Computed values

Q: What does SevenNet-0+D3(BJ) (machine-learned potential) give for KRbHgTe [F-43m, #216]?
A: The bulk modulus B_0 is 19 GPa.

Task: estimate the MACE-MPA-0 (machine-learned potential) result for KLaSn2O6 [C2/m].
Answer: bulk modulus B_0 81 GPa

Task: estimate the SevenNet-0 (machine-learned potential) result for Na3TiCo2O6 [C2/m].
Answer: bulk modulus B_0 88 GPa

Task: estimate the MACE-MPA-0 (machine-learned potential) result for LiMg3Zn6Al2 [R3m, #160].
Answer: bulk modulus B_0 52 GPa

Task: estimate the HSE06 hybrid DFT result for Sc2NiAl8 [P4/mmm, #123].
Answer: bulk modulus B_0 99 GPa

Q: What does DFT (PBEsol) give for scandium oxide [R-3, #148]?
A: The bulk modulus B_0 is 150 GPa.
As measured, Sc2O3 (Ia-3) has a bulk modulus of 189 GPa (powder, equation of state).

Q: What does PET-OMAD-S (machine-learned potential) give for BaSn3Te4 [Pm-3m]?
A: The bulk modulus B_0 is 38 GPa.

Q: What does DFT (PBEsol) give for La2Au2SbP [P3m1]?
A: The bulk modulus B_0 is 88 GPa.

Q: What does r2SCAN meta-GGA give for ZnTl2 [I4/mcm, #140] (remark: doubtful: it relaxed to a cell whose proportions differ from the given one's by over 8%)?
A: The bulk modulus B_0 is 35 GPa.

Q: What does HSE06 hybrid DFT give for Ir2Ag3 [R-3m]?
A: The bulk modulus B_0 is 185 GPa.

Task: estimate the MACE-MPA-0 (machine-learned potential) result for Ga3AlSb2PN [Pm, #6] (remark: doubtful: it relaxed to a cell whose proportions differ from the given one's by over 8%).
Answer: bulk modulus B_0 60 GPa

Q: What does PET-OMat-S (machine-learned potential) give for BaCa2S3 [P-3m1]?
A: The bulk modulus B_0 is 50 GPa.

Task: estimate the HSE06 hybrid DFT result for TiPt2 [Immm, #71].
Answer: bulk modulus B_0 238 GPa

Q: What does DFT (PBEsol) give for Fe8Sb3As [I4mm]?
A: The bulk modulus B_0 is 96 GPa.

Q: What does PET-OMat-S (machine-learned potential) give for Ti3Mo2Co [P4/mmm, #123]?
A: The bulk modulus B_0 is 167 GPa.

Task: estimate the MACE-MPA-0 (machine-learned potential) result for PdCuO2 [C2/m, #12].
Answer: bulk modulus B_0 71 GPa

Q: What does PET-OMAD-S (machine-learned potential) give for BaCa2Bi2 [P-3m1, #164]?
A: The bulk modulus B_0 is 27 GPa.

Task: estimate the DFT (PBEsol) result for Ta2CrMn [P4/mmm, #123].
Answer: bulk modulus B_0 248 GPa

Task: estimate the r2SCAN meta-GGA result for SrN2 [I4/mmm].
Answer: bulk modulus B_0 78 GPa
Measurements on it find a bulk modulus of 78 GPa (298 K, synchrotron powder XRD in a diamond-anvil cell).

Q: What does DFT (PBEsol) give for ordered Hf0.5Zr0.5Co2 [F-43m, #216]?
A: The bulk modulus B_0 is 214 GPa.

Q: What does DFT (PBEsol) give for OsAs4 [C2221, #20]?
A: The bulk modulus B_0 is 131 GPa.

Q: What does DFT (PBEsol) give for Au3Pd2 [Immm, #71]?
A: The bulk modulus B_0 is 186 GPa.

Q: What does PET-OMat-S (machine-learned potential) give for TaCoAl5 [P4/mmm, #123]?
A: The bulk modulus B_0 is 118 GPa.

Q: What does rVV10 give for Ca2PbI6 [C2/m, #12]?
A: The bulk modulus B_0 is 16 GPa.